crystal	symmetry	system	theory	remark	atomic volume [Å3/atom]	experiment
Sb2O3	Pccn, No. 56	(010) biaxial strain, ε = -0.5%	DFT (PBEsol)	-	16.3	unstrained Sb2O3 (Pccn): volume = 16.50 Å³/atom (diffraction)
NiAl7	P-6m2, No. 187	(0001) biaxial strain, ε = +2.25%	EAM (force field)	-	16.0	-
BiAlO3	R3m, No. 160	(0001) biaxial strain, ε = -3%	DFT (PBE)	-	10.9	-
LiNbS2	P-6m2, No. 187	-	DFT (PBEsol)	-	15.6	LiNbS2 (P63/mmc): volume = 15.49 Å³/atom (diffraction)
GeZnTe2	R-3m, No. 166	-	DFT (PBE)	-	25.4	-
WSiC2	P63mc, No. 186	(0001) biaxial strain, ε = -1.5%	PET-OMat-S (machine-learned potential)	-	11.5	-
V6Cu2CO	P4/mmm, No. 123	(001) biaxial strain, ε = -1.5%	DFT (PBE)	-	11.8	-
Li7NbO6	R3, No. 146	(0001) biaxial strain, ε = -1%	DFT (PBEsol)	-	9.0	-
ZrNbN2	Imma, No. 74	+0.5% strain applied along the [100] axis	PET-OMat-S (machine-learned potential)	-	11.6	-
PtCo2Ni	P3m1, No. 156	-	PET-OMat-S (machine-learned potential)	-	12.3	-
ordered GaSe0.75S0.25	P3m1, No. 156	-	r²SCAN+D3(BJ)	-	23.8	-
Nb8Ni2SnSi	P422, No. 89	(110) biaxial strain, ε = +0.75%	DFT (PBEsol)	-	16.6	-
As	Pm-3m	-	DFT (PBEsol)	-	19.5	As (R-3m): volume = 21.52 Å³/atom (299 K, diffraction)
InAlAsP	Pmm2, No. 25	(001) biaxial strain, ε = -3%	PET-MAD-S 1.6 (machine-learned potential)	-	23.5	-
CoRu3Si4	Pm, No. 6	under 6 GPa	DFT (PBE)	-	12.9	-
VOS	Cmmm, No. 65	under 8 GPa	MACE-MPA-0 (machine-learned potential)	-	13.8	-
Li4HgGeO4	C2/m, No. 12	under 6 GPa	SevenNet-0 (machine-learned potential)	-	10.5	-
Ga8NAs4Sb3	P3m1, No. 156	-	PET-OMat-S (machine-learned potential)	-	24.6	-
CaSeO4	F-43m, No. 216	-	SevenNet-l3i5 (machine-learned potential)	-	17.2	-
ordered W0.5Mo0.5N	Pmm2, No. 25	-	r²SCAN+rVV10	-	10.1	-
SnSi2C3	P3m1	-	rev-vdW-DF2	-	12.7	-
MnFe2Pd3Ni6	Pmm2, No. 25	-	DFT (PBEsol)	-	11.9	-
Mg2PBr	P-6m2	-	rev-vdW-DF2	-	27.9	-
SnSi6Ge7	R3m, No. 160	+1% strain applied along the [0001] axis	PET-MAD-S 1.6 (machine-learned potential)	-	22.5	-
P	Cmce, No. 64	-	optB88-vdW	-	20.1	volume = 19.03 Å³/atom (293 K, diffraction)
Pt3Pd3GeSi2	P-62m, No. 189	-	PET-OMat-S (machine-learned potential)	-	15.2	-
2H-PbI2	-	-	PET-OMat-S+D3(BJ) (machine-learned potential)	-	41.8	volume = 41.79 Å³/atom (diffraction)
Ti2HgN2	P4mm	-	DFT-LDA	-	15.4	-
ordered MgSe0.75Te0.25	P3m1, No. 156	-	PET-MAD-S 1.6 (machine-learned potential)	-	28.1	-
Y6InGaN8	C2/m, No. 12	-	SevenNet-l3i5 (machine-learned potential)	-	14.0	-
Cu	-	(001) biaxial strain, ε = +1.6%	DFT (PBE)	-	12.1	unstrained Cu (Fm-3m): volume = 11.49 Å³/atom (180 K, diffraction)
WCrO4	Cmmm, No. 65	-	DFT (PBEsol)	doubtful: the cell's symmetry or starting geometry may have kept it from a lower structure	10.4	-